{"compound": "SnGe", "space_group": "P21, No. 4", "method": "AM05", "mean atomic volume [Å^3/atom]": 25.2}
{"compound": "Al3W3Mo2", "space_group": "Cmm2, No. 35", "method": "PBEsol", "mean atomic volume [Å^3/atom]": 15.4}
{"compound": "TiMoSe4", "space_group": "Cm", "method": "PBEsol", "density of states within about 0.2 eV of the Fermi energy [states/eV per atom]": 0.610}
{"compound": "S", "space_group": "P21/c, No. 14", "system": "-1.2% biaxial strain in the (100) plane", "method": "rev-vdW-DF2", "mean atomic volume [Å^3/atom]": 23.7, "measured": "unstrained S (P21/c): volume = 24.30 Å³/atom (diffraction)"}